DFT results

MgZn4O5 (Immm, no. 71)
functional: HISS
calculated lowest direct band-gap energy E_dir: 4.211 eV
lab value: Zn0.8Mg0.2O (alloy, Fm-3m): smallest direct gap 4.73 eV (film, abstract says band gap)

TiNb4Mo5 (P4/mmm), (110) surface, 4.5 Å film
functional: PBEsol
surface energy σ: 2.77 J/m²

In6Ga2Te3Se5 (P3m1, no. 156), neutral indium-site vacancy (V_{In}) (site 4 of 6), 48-atom cell, from the pure elements
functional: rVV10
E_f: 1.55 eV

In3AlN4 (P3m1, no. 156), tin at the indium position (Sn_{In}) (site 1 of 6), 1 in 18
functional: r2SCAN
unit cell dimension a: 3.435 Å
c: 22.39 Å
average bond length at the dopant site (4 nearest neighbors): 2.074 Å
relative change in volume per atom: 0.159 %

BiAsSe3, nanosheet
functional: HISS+SOC
remark: doubtful
EA: 5.13 eV

Cs2OsO2Cl4 (I4/mmm), (100) surface, 10.8 Å film
functional: r2SCAN
EA: 4.45 eV

InGa3Al3N7 (R3m, no. 160), neutral gallium-site vacancy (V_{Ga}) (site 1 of 3), 42-atom cell
functional: r²SCAN+rVV10
net μ_spin per cell: 3 Bohr magnetons
largest atomic spin magnetic moment: 0.607 Bohr magnetons

RbKC2 (Pnma, no. 62), (010) surface, 5.7 Å film
functional: HSE06
calculated energy gap: 3.36 eV

Rh2AgZn3 (P4/mmm), neutral Rh vacancy, 24-atom cell
functional: PBEsol
mean density of states in a window of roughly ±0.4 eV centred on EF: 0.315 states/eV per atom

ScNbO4 (Pnc2, no. 30)
functional: HSE06
optical absorption threshold at 10 per micron: 5.205 eV
reflectivity at 589 nm: 14.25 %
real refractive index (589 nm): 2.213
optical extinction coefficient at a wavelength of 589 nm: 0.000
real refractive index (193 nm): 2.833
optical extinction coefficient at a wavelength of 193 nm: 1.211

Rb2CaCdF6 (Fm-3m, no. 225), neutral calcium self-interstitial (Ca_{i}), 40-atom cell, from the pure elements
functional: AM05
remark: doubtful: it includes the strain energy of another functional's geometry
E_f: 3.42 eV

Sr2Rh3PdGe4 (P-4m2, no. 115), neutral germanium-site vacancy (V_{Ge}) (site 1 of 3), 30-atom cell
functional: r2SCAN
mean density of states in a window of roughly ±0.4 eV centred on EF: 0.587 states/eV per atom